Crystal	Space group	Case	Functional	Result	experiment
GaScMgO4	R3m	(11-20) face, film thickness 6.7 Å	DFT-PBE	ionization potential 5.86 eV	-
15R-ZnS	-	neutral V_S (site 3 of 5), S-rich case, periodic cell with 40 atoms	DFT (LDA)	defect formation energy 4.04 eV	-
Ge2BiSbTe5	Cm	(010) face, film thickness 6.1 Å	DFT-r2SCAN	specific surface energy 0.11 J m⁻²	-
In2NP	P3m1	(11-20) face, film thickness 5.7 Å	DFT-PBEsol	ionization potential 5.22 eV	-
chalcopyrite GaAgS2	I-42d	(110) face, film thickness 4.1 Å	PBE+D3	calculated band gap Eg 2.60 eV	bulk GaAgS2 (I-42d): band gap = 2.7 eV (77 K, photoluminescence excitation)
Pt2SeTe3	Cm	(010) surface, 4.0 Å film	DFT-PBEsol	specific surface energy 0.65 J m⁻²	-
HfO2	P42/nmc	-	revPBE	calculated min. direct gap 4.784 eV	HfO2 (monoclinic, P21/c): smallest direct gap = 5.61 eV (powder, 300 K, diffuse reflectance)
Ti4CN3	P4/mmm	neutral V_C, 32 atoms per supercell	DFT-PBE	DOS near EF (about ±0.4 eV) 0.392 states/eV per atom	-